Compound	Symmetry	Method	Remark	Theoretical band gap [eV]	observed
KVO<sub>3</sub>	C2/m, no. 12	HSE06 hybrid DFT	-	4.63	KVO3 (Pbcm): band gap = 3.1 eV (powder, 295 K, diffuse reflectance)
CaV<sub>2</sub>O<sub>6</sub>	C2/m, no. 12	r2SCAN+U	-	3.26	-
Rb<sub>2</sub>Li<sub>3</sub>Mn<sub>3</sub>O<sub>8</sub>	F222, no. 22	r2SCAN+U	-	0.85	-
CdSeO<sub>3</sub>	P2<sub>1</sub>/c, no. 14	GW (G₀W₀@r2SCAN)	-	6.01	-
beta-SbO<sub>2</sub>	C2/c, no. 15	r2SCANh	-	3.59	SbO2 (Pna21): band gap = 3.26 eV (powder, UV-vis absorption at room temperature)
Cu3BS3	R-3	HSE06 hybrid DFT	-	2.33	-
Y<sub>3</sub>Cu<sub>3</sub>Sb<sub>4</sub>	I-43d, no. 220	r2SCAN meta-GGA	-	0.44	-
CrWSi<sub>4</sub>N<sub>8</sub>	Pm, no. 6	HSE06 hybrid DFT	-	1.86	-
Bi3O4I	C2/c	HSE06 hybrid DFT	-	3.28	-
ZrPbGeTe	P4/nmm, no. 129	r2SCAN meta-GGA	-	0.00	-
Fr<sub>2</sub>SiS<sub>3</sub>	P4<sub>2</sub>/m, no. 84	r2SCANh	-	3.59	-
Fr<sub>2</sub>PaOF<sub>5</sub>	I4mm, no. 107	DD-r2SCANH with spin-orbit coupling	-	8.81	-
Pb<sub>3</sub>WO<sub>6</sub>	R3, no. 146	r2SCAN+rVV10	-	2.37	-
CuMn<sub>2</sub>F<sub>6</sub>	Cc, no. 9	r2SCAN+U	-	1.31	-
CuMnF<sub>4</sub>	P-1, no. 2	HSE06 hybrid DFT	-	2.35	-
KBiClF<sub>7</sub>	C2/m, no. 12	HSE06 hybrid DFT	-	3.40	-
Be7B3O7N3	Pmm2	GGA-PBE	-	4.53	-
Sr<sub>2</sub>CrOsO<sub>6</sub>	I4/m, no. 87	r2SCAN meta-GGA	-	0.88	-
ErZnF<sub>5</sub>	Immm, no. 71	HSE06 hybrid DFT	4f levels left out	6.64	-
Ca<sub>2</sub>H<sub>3</sub>Br	P-3m1, no. 164	r2SCANh	-	2.70	-
CsHfTaO<sub>5</sub>	C2/m, no. 12	r2SCAN meta-GGA	-	4.60	-
Rb<sub>2</sub>Pb<sub>2</sub>O<sub>3</sub>	R-3m, no. 166	DD-r2SCANH with spin-orbit coupling	-	2.40	-
MgZnTe2	I-42d	HSE06 hybrid DFT	-	2.72	-
YF<sub>3</sub>	P-3m1, no. 164	HSE06 hybrid DFT	-	9.85	-
LaCdAs<sub>2</sub>	P2<sub>1</sub>/m, no. 11	HSE06 hybrid DFT	-	0.00	-
β-Na<sub>2</sub>S<sub>2</sub>	-	HSE06 hybrid DFT	-	2.37	-
ZnFeS<sub>2</sub>	P3m1, no. 156	HSE06 hybrid DFT	-	2.88	-
SrF<sub>2</sub>	P4<sub>2</sub>/mnm, no. 136	r2SCAN meta-GGA	-	7.04	-
EuCd<sub>2</sub>As<sub>2</sub>	P-3m1, no. 164	r2SCAN meta-GGA	-	0.00	-
ZnMnSe2	P-4m2	HSE06 hybrid DFT	-	2.84	-
RbZn<sub>4</sub>As<sub>3</sub>	P-6m2, no. 187	HSE06 with spin-orbit coupling	-	0.22	RbZn4As3 (P4/mmm): band gap = 0.58 eV (polycrystal, Arrhenius fit of intrinsic resistivity above 595 K)
LaTh<sub>3</sub>	Pm-3m, no. 221	r2SCAN meta-GGA	-	0.00	-